ordered Mg$_{0.5}$Zn$_{0.5}$O (space group #8) | HSE06@PBE | computed energy band gap: 3.58 eV; vs measured: Mg0.5Zn0.5O (alloy): band gap 4.5 eV (film, metastable solid solution)
InAl2P3 (space group P3m1) | GW (G0W0@LDA) | computed energy band gap: 1.89 eV
rhombohedral Ba$_{2}$BiTaO$_{6}$, +2.4% biaxial strain in the (10-10) plane, other dimensions held | HSE06@PBE (remark: doubtful: the cells may differ in a second way, such as a distortion that only some of them made, so their differences needn't come from the stated change) | computed energy band gap: 3.71 eV; vs measured: Ba2BiTaO6 (R-3): band gap 3.2 eV (film, 40 nm, optical absorption)
ordered In$_{0.25}$Ga$_{0.75}$N (space group #38), -1.5% biaxial strain in the (010) plane, other dimensions held | GLLB-SC | computed energy band gap: 1.62 eV; vs measured: In0.25Ga0.75N (alloy, wurtzite, P63mc): band gap 2.71 eV (film, spectroscopic ellipsometry)
Ba$_{3}$TaTi$_{2}$O$_{9}$ (space group #123), -4.5% uniaxial strain along [100] | r2SCAN | computed energy band gap: 0.00 eV
Sc$_{2}$ZrAs$_{2}$S$_{2}$ (space group #47), +3% biaxial strain in the (010) plane, other dimensions held | LDA | computed energy band gap: 0.00 eV
Pb2Si3C3Sn2 (space group R3m), at 8 GPa | LDA | computed energy band gap: 0.00 eV
ordered Ga$_{0.75}$Al$_{0.25}$P$_{0.5}$As$_{0.5}$ (space group #115) | PBEsol0 | computed energy band gap: 2.56 eV